- wurtzite GaN (P63mc): AM05 calculated energy band gap 2.02 eV; vs experiment: band gap = 3.4 eV (hexagonal)
- boron nitride (P-6m2, no. 187): GW (G0W0 from PBE) calculated energy band gap 5.96 eV; vs experiment: optical gap = 6.04 eV (deep-UV cryogenic micro-photoluminescence of the exciton)